Computed values

In the lab, Ti5Si3 (P63/mcm) shows a volume of 15.57 Å³/atom (diffraction). PET-MAD-S 1.6 (machine-learned potential) predicts that Mn5Si3-type pentatitanium trisilicide has a volume of 15.4 Å³ per atom.